Simulation summary

r2SCAN gives rhombohedral SrCu3Se3 [R-3] a compression modulus of 54 GPa.
r2SCAN predicts that hexagonal GdNi2Al3 [P6/mmm] has a compression modulus of 121 GPa.
r²SCAN+rVV10 gives orthorhombic CuGeON [Pmc2_1] a compression modulus of 79 GPa.
Experimentally, KCl (Fm-3m) has a bulk modulus of 17.4 GPa (ultrasonic). r2SCAN predicts that potassium chloride has a compression modulus of 19 GPa.
r2SCAN gives cubic Sc16Cu32Ga15Ge [Im-3m] a compression modulus of 120 GPa.
r2SCAN gives cubic V4Ni2N [Fd-3m] a compression modulus of 232 GPa.
r²SCAN+rVV10 gives hexagonal Sc2GaS [P6_3/mmc] a compression modulus of 90 GPa.
r2SCAN gives orthorhombic Sc4BiS2 [Cmcm] a compression modulus of 88 GPa.
r2SCAN gives La2AlTe [Cmcm] a compression modulus of 53 GPa.
r2SCAN predicts that hexagonal Hf6FePb2 [P-62m] has a compression modulus of 115 GPa.
LDA predicts that triclinic Pt13B2 [P-1] has a compression modulus of 248 GPa.
r²SCAN+rVV10 gives monoclinic Y6GaSe4S [C2/m] a compression modulus of 80 GPa.
r²SCAN+rVV10 predicts that Zr5SiSb3 [P63/mcm] has a compression modulus of 125 GPa.
Experiment gives C2N2 (Pnnm) a bulk modulus of 365 GPa (single crystal, single-crystal XRD on decompression). r2SCAN predicts that orthorhombic cyanogen [Pbca] has a compression modulus of 5 GPa.
r²SCAN+rVV10 predicts that EuBe2N2 [I4/mcm] has a compression modulus of 122 GPa.
r2SCAN gives Heusler Co2FeGa a compression modulus of 203 GPa.
r2SCAN predicts that Sr2NiO3F [I4mm] has a compression modulus of 115 GPa.
r2SCAN gives monoclinic Mg2Nb2O7 [P2_1/c] a compression modulus of 74 GPa.
r²SCAN+rVV10 predicts that tetragonal Li2PbGeS4 [I-42m] has a compression modulus of 48 GPa.
Experimentally, UPt3 (P63/mmc) has a bulk modulus of 208 GPa (hexagonal, adiabatic, approximate). r2SCAN predicts that Ni3Sn-type UPt3 has a compression modulus of 204 GPa.
r²SCAN+U predicts that tetragonal Na4CrO5 [I4] has a compression modulus of 51 GPa.
r²SCAN+rVV10 gives monoclinic Bi4TeS5 [P2_1/m] a compression modulus of 27 GPa.
r2SCAN predicts that monoclinic Y5TeSe4 [C2/m] has a compression modulus of 78 GPa.
r2SCAN gives orthorhombic HfRuSi [Ima2] a compression modulus of 215 GPa.
r2SCAN gives cubic Zr4Pt2N [Fd-3m] a compression modulus of 183 GPa.
r2SCAN predicts that tetragonal Y2Sc2Ga2O [I4/mmm] has a compression modulus of 87 GPa.
r²SCAN+D4 predicts that rhombohedral Bi4Te2S [R-3m] has a compression modulus of 31 GPa.
r2SCAN gives orthorhombic potassium strontium vanadate [P2_12_12_1] a compression modulus of 64 GPa.
r2SCAN gives CuVO3 [R3c] a compression modulus of 155 GPa.
r²SCAN+rVV10 gives tetragonal RbNa8Hg4 [I4/mmm] a compression modulus of 16 GPa.
r²SCAN+rVV10 gives orthorhombic BaAl2Te2Se2 [Cccm] a compression modulus of 28 GPa.
r²SCAN+rVV10 gives orthorhombic CsCu2TaSe4 [Ama2] a compression modulus of 25 GPa.